{"formula": "Fe-Cu-Sn compound Fe6CuSn4", "sg": "No. 166", "case": "at 20 GPa", "xc": "LDA", "density of states within about 0.4 eV of the Fermi level [states/eV per atom]": 0.801, "spin polarisation near the Fermi level [%]": -40.68, "largest spin moment on one atom [μB]": 1.670}
{"formula": "W-Nb compound W3Nb4", "sg": "No. 166", "xc": "AM05", "remark": "doubtful: it includes the strain energy of another functional's geometry", "formation energy [eV per atom]": 0.38}
{"formula": "Ti2NbVN4 (titanium niobium vanadium nitride)", "sg": "No. 160", "xc": "PBEsol", "formation energy [eV per atom]": -1.57}
{"formula": "Au2F2O5Pb3", "sg": "No. 139", "xc": "HSE06", "calculated band gap [eV]": 0.00}
{"formula": "Pt2In3", "sg": "P-3m1", "xc": "PBEsol", "volume [Å³ per atom]": 19.8}
{"formula": "L10-ordered IrMn", "case": "-2.4% biaxial strain in the (110) plane", "experimental value": "unstrained IrMn (P4/mmm): volume = 13.53 Å³/atom (diffraction)", "xc": "PBE", "volume [Å³ per atom]": 12.8}
{"formula": "Ba2HfVO6 (barium hafnium vanadium oxide)", "sg": "No. 123", "xc": "SevenNet-l3i5 (machine-learned potential)", "elastic constant C44 [GPa]": 85.74}
{"formula": "CGeSi2", "sg": "No. 186", "xc": "PET-OMat-S (machine-learned potential)", "formation energy [eV per atom]": 0.34}
{"formula": "Pt-Ni compound Pt7Ni", "sg": "No. 10", "case": "-1% biaxial strain in the (001) plane", "xc": "PBEsol", "density of states within about 0.2 eV of the Fermi level [states/eV per atom]": 1.655, "spin polarisation near the Fermi level [%]": -21.92, "largest spin moment on one atom [μB]": 0.756, "energy relative to the unstrained cell [meV/atom]": 3.848, "mean in-plane stress, positive in tension [GPa]": -4.472}
{"formula": "Ca5ZnO6 (calcium zinc oxide)", "sg": "No. 187", "case": "-1.5% biaxial strain in the (0001) plane", "xc": "PET-OMat-S (machine-learned potential)", "volume [Å³ per atom]": 15.7}
{"formula": "rock-salt titanium carbide", "case": "at 5 GPa", "xc": "AM05", "remark": "without LO-TO splitting", "highest zone-center phonon [cm⁻¹]": 562}
{"formula": "Ru-Pd compound RuPd", "sg": "No. 123", "xc": "SevenNet-0 (machine-learned potential)", "remark": "doubtful: it relaxed to a cell whose proportions differ from the given one's by over 8%", "formation energy [eV per atom]": 0.24}
{"formula": "Cd3CS", "sg": "Pmmm", "xc": "MACE-MPA-0 (machine-learned potential)", "remark": "doubtful: it relaxed to a cell whose proportions differ from the given one's by over 8%; without LO-TO splitting", "highest zone-center phonon [cm⁻¹]": 569}
{"formula": "ScGa2AlO6 (scandium gallium aluminum oxide)", "sg": "No. 146", "xc": "LDA", "hole mass (harmonic mean over directions) [m_e]": 2.071}
{"formula": "SrHfTe6 (strontium hafnium telluride)", "case": "2D form, +4% biaxial strain in its plane", "xc": "PBE", "density of states within about 0.2 eV of the Fermi level [states/eV per atom]": 0.484}
{"formula": "In-Al compound In2Al5", "sg": "No. 12", "xc": "LDA", "volume [Å³ per atom]": 18.9}
{"formula": "Ga2NP", "sg": "P3m1", "case": "-1% biaxial strain in the (0001) plane", "xc": "PBEsol", "lattice constant a [Å]": 3.468, "lattice constant c [Å]": 5.868, "density [g/cm³]": 5.012, "mean distance to the nearest neighbour [Å]": 2.056, "shortest distance from N to its first shell of neighbours [Å]": 1.953, "longest distance from N to its first shell of neighbours [Å]": 2.076}
{"formula": "LiFeS2 (lithium iron sulfide)", "sg": "No. 12", "case": "+3% biaxial strain in the (001) plane, other dimensions held", "xc": "PBEsol", "mean distance to the nearest neighbour [Å]": 2.376, "shortest distance from S to its first shell of neighbours [Å]": 2.300, "longest distance from S to its first shell of neighbours [Å]": 2.605}
{"formula": "SeTeZn2", "sg": "No. 160", "case": "-1.2% biaxial strain in the (0001) plane", "xc": "PBEsol", "volume [Å³ per atom]": 24.7}
{"formula": "AsIn4P2Sb", "sg": "No. 121", "xc": "PET-OMat-S (machine-learned potential)", "bulk modulus [GPa]": 48}
{"formula": "Mo4S5Se3", "sg": "Cm", "case": "-3.6% biaxial strain in the (100) plane", "xc": "GFN1-xTB (tight binding)", "remark": "doubtful: it relaxed to a cell whose proportions differ from the given one's by over 8%", "hole mass (harmonic mean over directions) [m_e]": 1.320, "energy relative to the unstrained cell [meV/atom]": 27.76, "mean in-plane stress, positive in tension [GPa]": -7.035}
{"formula": "Li-Pb-Al compound Li2PbAl", "sg": "No. 123", "xc": "PBE", "elastic constant C44 [GPa]": 30.60, "Poisson's ratio (Hill average)": 0.285, "longitudinal speed of sound in a polycrystal [km/s]": 3.273, "transverse speed of sound in a polycrystal [km/s]": 1.794, "elastic Debye temperature [K]": 220.6}
{"formula": "BeZnS2 (beryllium zinc sulfide)", "sg": "No. 160", "case": "+3% biaxial strain in the (0001) plane, other dimensions held", "xc": "PBEsol", "static dielectric constant": 8.9}
{"formula": "Mo4SSe6Te", "sg": "Pm", "case": "+4.5% uniaxial strain along [010]", "xc": "SevenNet-l3i5+D3(BJ) (machine-learned potential)", "volume [Å³ per atom]": 20.5}